Simulation summary

compound	space group	system	method	remark	result	lab value
LiCd<sub>2</sub>InS<sub>4</sub>(001) surface	P2/m	-	HSE06, as a correction to r²SCAN+rVV10	-	ionisation energy by HSE06 at the most stable face 7.29 eV; electron affinity by HSE06 4.92 eV	-
Cd<sub>23</sub>PtSe<sub>24</sub>	P-1	-	DFT-HSE06	-	calculated band gap 1.03 eV	-
Ba<sub>2</sub>Bi<sub>2</sub>O<sub>5</sub>	Pnma	-	DFT-r2SCAN	-	volume 21.5 Å³ per atom	-
Tm2GeO5	Pnma	-	DFT-r2SCAN	4f moments left out	magnetic moment 0.00 μB per atom	-
Cs2C14As3	P-1	-	r²SCAN+rVV10	-	volume 20.1 Å³ per atom	-
SbTe<sub>2</sub>(10-11) surface	P-3m1	-	r²SCAN+D4	perhaps lowered by a distortion	surface energy 0.20 J/m²	-
TmAg3Cl6	R-3	-	DFT-r2SCAN	-	shear modulus 8 GPa; Young's modulus 21 GPa	-
SrCaBiTaO<sub>6</sub>(110) surface	P2<sub>1</sub>	-	DFT-r2SCAN	-	surface energy 0.92 J/m²	-
Ti<sub>4</sub>Fe<sub>5</sub>Sb<sub>4</sub>	P-43m	compare: mixture	PBEsol against the same mixture relaxed again	-	energy in PBEsol above the mixture of its competing phases -95 meV per atom	-
Ta<sub>3</sub>Ni<sub>5</sub>Sb<sub>5</sub>	C2	-	DFT-r2SCAN	-	magnetic moment 0.00 μB per atom	-
LiMnNiSn	F-43m	-	DFT-r2SCAN	-	density 6.98 g/cm³; energy above competing phases -3 meV/atom; cohesive energy 3.48 eV/atom; states at Fermi level 0.25 per eV per atom	-
Rh<sub>4</sub>Sb<sub>3</sub>Te<sub>5</sub>	R3	-	r²SCAN+rVV10	-	volume 22.2 Å³ per atom	-
Ga<sub>3</sub>RhO<sub>6</sub>(100) surface	P2<sub>1</sub>/m	-	the study of adsorption in HSE06+D4 (starting from r²SCAN's structures)	-	adsorption energy of H2O by HSE06+D4 -1.29 eV; adsorption energy of NH3 by HSE06+D4 -1.95 eV; adsorption energy of H2O less that of NH3 by HSE06+D4 0.66 eV	-
CaNiZn<sub>2</sub>(041) surface	Cmcm	NM calculation	DFT-r2SCAN	-	surface energy 0.97 J/m²	-
V3Ni4	I4/mmm	-	DFT-r2SCAN	-	volume 11.4 Å³ per atom	-
CsNaGeSi5As6	P21/m	-	G0W0 from r²SCAN (with r²SCAN's spin-orbit coupling added)	-	calculated least direct gap by G0W0 with spin-orbit coupling 2.23 eV; calculated excess of the least direct gap over the band gap by G0W0 with spin-orbit coupling 0.03 eV	-
PbVO3	P4mm	-	r²SCAN+rVV10	-	density 7.71 g/cm³; energy above competing phases 19 meV/atom; cohesive energy 5.49 eV/atom	-
CsRbSn2P2	Pmc21	-	DFT-r2SCAN	-	density 4.15 g/cm³; energy above competing phases 20 meV/atom; cohesive energy 2.88 eV/atom	-
Li2CaMo6Se8	P-1	(001) surface	DFT-r2SCAN	-	surface energy 0.36 J/m²	-
TlAlAs<sub>2</sub>S<sub>5</sub>	P1	-	DFT-r2SCAN	-	formation energy -0.54 eV per atom	-
ordered K<sub>0.5</sub>Li<sub>0.5</sub>C(001) surface	Pmmn	-	DFT-r2SCAN	-	ionization energy 3.29 eV	-
2H-BaCoO3	P63/mmc	-	r²SCAN+U	-	formation energy -1.96 eV per atom	-
Li<sub>2</sub>HgAl<sub>2</sub>S<sub>5</sub>	C2	-	DFT-r2SCAN	-	formation energy -1.20 eV per atom	-
ordered Zr<sub>0.5</sub>Ti<sub>0.5</sub>B<sub>2</sub>	P6/mmm	-	DFT-r2SCAN	-	density 5.37 g/cm³; energy above competing phases 19 meV/atom; cohesive energy 6.93 eV/atom; states at Fermi level 0.11 per eV per atom	-
Ga<sub>8</sub>Al<sub>7</sub>PbAs<sub>16</sub>	Fmm2	-	DFT-r2SCAN	-	density 4.78 g/cm³; energy above competing phases 40 meV/atom; cohesive energy 3.49 eV/atom	-
InTe	R3m	-	the RPA on formation and cohesion (on r²SCAN's orbitals)	-	formation energy by the RPA -0.41 eV per atom; cohesive energy by the RPA 2.75 eV per atom	InTe (I4/mcm): formation enthalpy = -71.2 kJ/mol (298.15 K, direct synthesis in a calorimetric bomb)
V<sub>11</sub>O<sub>17</sub>	R-3m	-	r²SCAN, with faces that a learned potential relaxed and DFT didn't	-	formation energy of a 5 nm particle, from slabs that a learned potential relaxed and DFT didn't -2.459 eV per atom	-
Ni3Rh2	Immm	(013) surface	DFT-r2SCAN	-	work function 4.82 eV	-
Cu<sub>2</sub>Ga<sub>4</sub>O<sub>7</sub>	C2/m	-	r²SCAN+U	-	shear modulus 64 GPa; Young's modulus 172 GPa	-
La<sub>2</sub>AcNi<sub>6</sub>B<sub>6</sub>C<sub>3</sub>	Fmmm	-	DFT-r2SCAN	-	magnetic moment 0.00 μB per atom	-
Lu<sub>2</sub>YO<sub>3</sub>(OH)Se	R-3m	-	optB86b-vdW	-	magnetic moment 0.00 μB per atom	-
Ni3Mn3V4O16	R32	-	r²SCAN+U	-	shear modulus 57 GPa; Young's modulus 148 GPa	-